Computed values

We ran DFT-PBEsol on tetragonal NiPtAg2Cu4 (P4/mmm, no. 123) (+1.2% biaxial strain in the (001) plane) and found that its cell parameter a is 4.316 Å, its unit cell dimension c is 11.22 Å, its density is 11.50 g/cm3, its mean NN distance is 2.559 Å, its shortest center-to-vertex distance in the Pt coordination polyhedron is 2.593 Å and its longest Pt–neighbour distance in the first coordination sphere is 3.052 Å.

We ran PBE+D4 on rock-salt NaF (Fm-3m, no. 225) and found that its calculated lowest direct band-gap energy E_dir is 6.164 eV. As measured, NaF (Fm-3m) has a band gap of 11.5 eV (approximate).

When trigonal MnTiAsP (P3m1, no. 156) is calculated with MACE-MPA-0 (machine-learned potential), the formation energy per atom is -0.67 eV atom⁻¹.

When rhombohedral Na2BiSbO6 (R3, no. 146) (-1% biaxial strain in the (0001) plane) is calculated with PET-OMat-S (machine-learned potential), the strain energy per atom is 2.069 meV/atom and the mean in-plane stress σ∥ (positive = tensile) is -2.337 GPa.

We ran DFT-HSE06 on a 2D slab of HfSnS2Se2 (-2% uniaxial strain in its plane, at right angles to a shortest lattice vector) (remark: doubtful) and found that its ionisation energy is 6.57 eV.

When monoclinic Ge2Sc2STe4 (Cm, no. 8) is calculated with PET-OMat-S (machine-learned potential), the formation energy per atom is -0.72 eV atom⁻¹.

When ScSi3 (Pm-3m) (on the lattice of ScGa3) is calculated with optB86b-vdW, the G_VRH is 28.80 GPa, the Hill-averaged Young's modulus is 75.23 GPa, the stiffness matrix element C11 is 90.40 GPa, the stiffness matrix element C12 is 51.74 GPa, the stiffness matrix element C44 is 37.63 GPa and the ν_VRH is 0.306.

When a 2D slab of GaSbS3 is calculated with AM05, the ionisation energy is 5.79 eV.

When hexagonal TaPbS2 (P63/mmc, no. 194) is calculated with DFT-PBEsol (remark: doubtful), the N(E) within ~0.2 eV of EF is 0.386 states/eV per atom.

We ran PET-MAD-S 1.6+D3(BJ) (machine-learned potential) on B3 ZnO and found that its longitudinal wave velocity of the polycrystalline aggregate is 5.894 km s⁻¹, its vt (polycrystal) is 2.573 km s⁻¹ and its elastic Debye temperature θD is 381.4 K. Experiment gives ZnO (P63mc) a longitudinal speed of sound of 6.37 km/s (303 K). Experiment gives ZnO (wurtzite, P63mc) a transverse speed of sound of 2945 m/s and a Debye temperature of 416 K (calorimetric, low-temperature limit).

We ran DFT-PBEsol on orthorhombic In3GaPAs3 (Pmm2, no. 25) (+0.75% uniaxial strain along [100]) and found that its strain energy per atom is 0.289 meV/atom and its longitudinal stress in uniaxial tension (+) or compression (−) is 0.499 GPa.

We ran DFT-PBEsol on orthorhombic FeCo2Sn3 (Cmmm, no. 65) and found that its cell parameter a is 5.256 Å, its lattice parameter b is 8.959 Å, its unit cell dimension c is 4.236 Å, its density is 8.823 g/cm3 and its mean NN distance is 2.597 Å.

We ran DFT-PBEsol on kesterite-type Cu2ZnSnS4 (-2% uniaxial strain along [001]) and found that its cell parameter a is 5.419 Å, its unit cell dimension c is 10.54 Å, its density is 4.713 g/cm3, its mean NN distance is 2.300 Å, its shortest center-to-vertex distance in the Sn coordination polyhedron is 2.441 Å and its longest Sn–neighbour distance in the first coordination sphere is 2.441 Å. When unstrained Cu2ZnSnS4 (kesterite, I-4) is measured, a = 5.424, c = 10.861 Å and the density is 4.56 g/cm³.

We ran PET-MAD-S 1.6 (machine-learned potential) on trigonal Mo3IrCuAl3 (P3m1, no. 156) (+2% biaxial strain in the (0001) plane) and found that its cell volume per atom is 16.1 Å³ per atom.

We ran PET-OMat-S (machine-learned potential) on cubic Fe (Fm-3m, no. 225) and found that its cell volume per atom is 10.3 Å³ per atom. Measurements on Fe (Fm-3m) find a volume of 11.58 Å³/atom (diffraction).

When tetragonal As2S2Te (I41md, no. 109) (on the lattice of Ga2S2Te) is calculated with DFT-r2SCAN, the N(E) within ~0.2 eV of EF is 0.361 states/eV per atom.

When Sr2FeO3F (P4/nmm) (+0.5% biaxial strain in the (001) plane) is calculated with DFT-PBE, the net magnetic moment μ is 0.62 μB per atom.

When cubic YAg3 (Fm-3m, no. 225) is calculated with r2SCAN+rVV10, the calculated bandgap is 0.00 eV.

When rhombohedral InCu3O2 (R-3m, no. 166) (at 7.5 GPa) is calculated with DFT-PBEsol, the dilatation ΔV/V is -9.588 %.

When L12 FeNi3 is calculated with DFT-PBE, the density is 8.662 g/cm3, the mean NN distance is 2.505 Å, the cell parameter a is 3.543 Å and the mean distance d_avg of the 12 nearest atoms from the Ni site is 2.505 Å. In the lab, it shows a = 3.54 Å (L1_2).

We ran PET-OMat-S (machine-learned potential) on rock-salt ScN (+2.25% shear strain between [110] and [001]) and found that its strain energy per atom is 2.939 meV/atom and its shearing stress (τ) is 3.644 GPa.

We ran HSE06@PBE on In2GeHfO7 (Cm) (+3% biaxial strain in the (001) plane, other dimensions held) and found that its calculated bandgap is 3.78 eV.

We ran DFT-PBEsol on rhombohedral BeCd3S3Se (R3m, no. 160) (on the lattice of BeZn3S3Se) and found that its mean NN distance is 2.228 Å and its mean distance d_avg of the 4 nearest atoms from the Cd site is 2.377 Å.

We ran PBE+D3(BJ) on triclinic Pt2SSe3 (P-1, no. 2) and found that its formation energy per atom is -0.39 eV atom⁻¹.

When trigonal Ag2CeAs2 (P-3m1, no. 164) (-1% biaxial strain in the (10-10) plane) is calculated with PET-OMat-S+D3(BJ) (machine-learned potential), the lowest zone-center optical phonon frequency (negative if imaginary) is 79.48 1/cm.

When orthorhombic SrCaNi5Zn5 (Cmm2, no. 35) (-3% uniaxial strain along [100]) is calculated with DFT-PBE, the cell parameter a is 5.160 Å, the lattice parameter b is 9.143 Å, the unit cell dimension c is 8.034 Å, the density is 6.555 g/cm3, the mean NN distance is 2.581 Å and the shortest center-to-vertex distance in the Zn coordination polyhedron is 2.494 Å.

We ran rSCAN on tetragonal AgBS2 (I-42d, no. 122) and found that its directional harmonic mean hole mass ⟨1/mh*⟩⁻¹ is 0.798 m0.

We ran DFT-PBEsol on pyrite-type MgTe2 (Pa-3) (+3% biaxial strain in the (111) plane, other dimensions held) and found that its directional harmonic mean hole mass ⟨1/mh*⟩⁻¹ is 0.572 m0, its strain energy per atom is 14.73 meV/atom and its mean in-plane stress σ∥ (positive = tensile) is 2.590 GPa.

We ran DFT-PBEsol on orthorhombic La2PdSi6 (Amm2, no. 38) and found that its formation energy per atom is -0.54 eV atom⁻¹.

We ran DFT-PBEsol on LiCu2 (I4/mmm) and found that its calculated bandgap is 0.00 eV.

We ran DFT-r2SCAN on antiperovskite Mn3PdN (remark: not the ground state) and found that its N(E) within ~0.2 eV of EF is 0.629 states/eV per atom, its spin polarization near the Fermi level is -67.05 % and its maximum local spin moment is 3.706 μB.

We ran SevenNet-l3i5+D3(BJ) (machine-learned potential) on rhombohedral BiInSe2Te (R3m, no. 160) and found that its K0 is 45 GPa.